[vdW-DF2] Cr₄ScC₄ (I4/m, No. 87) (remark: doubtful: it includes the strain energy of another functional's geometry): ΔHf = -0.20 eV/atom
[r²SCAN] Ni2CuAl5 (Imm2), on the lattice of Ni2AgAl5: average nearest-neighbor distance = 2.617 Å, average nearest-neighbor distance at the 12-coordinate Cu site = 2.725 Å
[LDA] ordered In₀.₅Ga₀.₅N (P-3m1, No. 164) (remark: doubtful: it includes the strain energy of another functional's geometry): ΔHf = -0.12 eV/atom
[vdW-DF-C09] Rh₃V (Pm-3m, No. 221): volume per atom = 13.3 A^3/atom [experimental value: volume = 13.66 Å³/atom (diffraction)]
[SevenNet-l3i5 (machine-learned potential)] Cd3In (Pm-3m), +0.8% biaxial strain in the (001) plane: total energy per atom referenced to zero strain = 0.117 meV atom⁻¹, ⟨σ∥⟩ (tension positive) = 0.098 GPa
[HSE06] LiGaS2 (Pmn21) (remark: doubtful: it includes the strain energy of another functional's geometry): E − E(I-42d ordering) = 102.2 meV atom⁻¹
[HSE06+D3] MgAl2SnO6 (P-3m1), at 6 GPa: calculated Eg (direct) = 1.696 eV, 50th-percentile optical transition energy = 12.96 eV
[PET-OMat-S (machine-learned potential)] Pb₃MnS₂Te₂ (R-3m, No. 166) (remark: without LO-TO splitting): highest optical phonon frequency at Γ = 225 cm⁻¹